VMoN₂ (space group P6̄m2) was studied in PET-OMat-S (machine-learned potential), where its atomic volume equals 9 Å^3/atom.
Within DFT-r2SCAN, NiAs-type titanium monotelluride (space group P6₃/mmc) (pressurized to 4.5 GPa) is found to have an atomic volume of 20 Å^3/atom. Experiment gives TiTe (P63/mmc) at ambient pressure a volume of 20.34 Å³/atom (diffraction).